Calculated properties

AlAs (P42/mnm)
functional: sX-LDA
remark: without LO-TO splitting
highest optical phonon frequency at Γ: 393 cm^-1
expt.: AlAs (zinc blende, F-43m): highest zone-centre phonon = 363 cm⁻¹ (Raman)

tetragonal CdAuCs₂I (P4/nmm, #129), at 6 gigapascals
functional: HSE06
remark: without LO-TO splitting
highest optical phonon frequency at Γ: 126 cm^-1

trigonal Rh₃As₂ (P3̄m1, #164)
functional: SevenNet-0 (machine-learned potential)
remark: without LO-TO splitting
highest optical phonon frequency at Γ: 220 cm^-1

rhombohedral CoCu₃ (R3̄m, #166)
functional: r²SCAN
remark: without LO-TO splitting
highest optical phonon frequency at Γ: 278 cm^-1

hexagonal Sc₂PBi (P6₃/mmc, #194), ε_biax = +1.5% in the (112̄0) plane, all other strains zero
functional: r²SCAN
remark: without LO-TO splitting
highest optical phonon frequency at Γ: 288 cm^-1

CoHgC4N4Se3S (P1), on the lattice of CdHgC4N4Se3S
functional: MACE-MPA-0 (machine-learned potential)
remark: without LO-TO splitting
highest optical phonon frequency at Γ: 2140 cm^-1

LaZr2Ir2 (I4/mmm)
functional: HSE06
remark: without LO-TO splitting
highest optical phonon frequency at Γ: 227 cm^-1

triclinic In₃AlP₂AsSb (P1, #1), +2% uniaxial deformation along [010], cell otherwise fixed
functional: r²SCAN
remark: without LO-TO splitting
highest optical phonon frequency at Γ: 392 cm^-1

tetragonal Nb₄Ta₃ (I4/mmm, #139), biaxially strained by -1.5% in the (110) plane
functional: PET-OMat-S (machine-learned potential)
remark: without LO-TO splitting
highest optical phonon frequency at Γ: 199 cm^-1

PtNi2Ge3 (P4/mmm)
functional: PET-OMat-S (machine-learned potential)
remark: without LO-TO splitting
highest optical phonon frequency at Γ: 184 cm^-1

tetragonal B₅N₄P (I4̄, #82)
functional: GFN1-xTB (tight binding)
remark: without LO-TO splitting
highest optical phonon frequency at Γ: 1059 cm^-1

Sr3ZnAl3Si2 (P-62m)
functional: PBEsol
remark: without LO-TO splitting
highest optical phonon frequency at Γ: 249 cm^-1

Ti2SnO6 (P-31m)
functional: MACE-MPA-0 (machine-learned potential)
remark: without LO-TO splitting
highest optical phonon frequency at Γ: 712 cm^-1

Mn7S3Te4 (Imm2), on the lattice of Zn7S3Te4
functional: r²SCAN
remark: without LO-TO splitting
highest optical phonon frequency at Γ: 350 cm^-1

tetragonal IrHf (P4/mmm, #123)
functional: optB88-vdW
remark: without LO-TO splitting
highest optical phonon frequency at Γ: 132 cm^-1

SrAg2O2 (P-3m1)
functional: PBEsol
remark: without LO-TO splitting
highest optical phonon frequency at Γ: 370 cm^-1

Nb2WTiSi4 (Pmm2)
functional: PBEsol
remark: without LO-TO splitting
highest optical phonon frequency at Γ: 421 cm^-1

rhombohedral FeMnLa₂O₆ (R3̄, #148)
functional: r²SCAN
remark: without LO-TO splitting
highest optical phonon frequency at Γ: 572 cm^-1

HfTi2S6 (P-31m)
functional: vdW-DF-C09
remark: without LO-TO splitting
highest optical phonon frequency at Γ: 351 cm^-1

monoclinic ordered Sr₀.₇₅Ca₀.₂₅Se₂ (P2, #3)
functional: SG4
remark: without LO-TO splitting
highest optical phonon frequency at Γ: 232 cm^-1

tetragonal Au₅AgPt₂ (I4/mmm, #139), -1% [110] uniaxial strain
functional: PBEsol
remark: without LO-TO splitting
highest optical phonon frequency at Γ: 179 cm^-1

cubic NbTi (Fd3̄m, #227)
functional: BEEF-vdW
remark: without LO-TO splitting
highest optical phonon frequency at Γ: 224 cm^-1

hexagonal MgBaOPo (P6₃mc, #186)
functional: PET-MAD-S 1.6 (machine-learned potential)
remark: without LO-TO splitting
highest optical phonon frequency at Γ: 617 cm^-1

tetragonal Ir₂TiCaGe (I4̄m2, #119)
functional: PET-OMat-S (machine-learned potential)
remark: without LO-TO splitting
highest optical phonon frequency at Γ: 273 cm^-1

cubic TaAlCa₂O₆ (Fm3̄m, #225)
functional: SevenNet-0 (machine-learned potential)
remark: without LO-TO splitting
highest optical phonon frequency at Γ: 915 cm^-1

Al4AsS3 (I4/mmm), +1.2% uniaxial strain along [001]
functional: HSE06
remark: without LO-TO splitting
highest optical phonon frequency at Γ: 294 cm^-1

tetragonal CdCa₄Ba (P4/mmm, #123), biaxially strained by +1.5% in the (001) plane
functional: HSE06
remark: without LO-TO splitting
highest optical phonon frequency at Γ: 166 cm^-1

Ga (Cmcm), at 3 GPa
functional: PBEsol
remark: without LO-TO splitting
highest optical phonon frequency at Γ: 205 cm^-1
expt.: Ga (Cmce) at ambient pressure: highest zone-centre phonon = 246 cm⁻¹ (Raman scattering)

tetragonal PoAlGaS₄ (I4̄, #82)
functional: PBEsol
remark: without LO-TO splitting
highest optical phonon frequency at Γ: 462 cm^-1

trigonal ScRbTe₂ (P3̄m1, #164)
functional: LDA
remark: without LO-TO splitting
highest optical phonon frequency at Γ: 246 cm^-1

LuCoSi (P4/nmm)
functional: r²SCAN
remark: without LO-TO splitting
highest optical phonon frequency at Γ: 374 cm^-1

SrOsIrSe6 (P312)
functional: HSE06
remark: without LO-TO splitting
highest optical phonon frequency at Γ: 239 cm^-1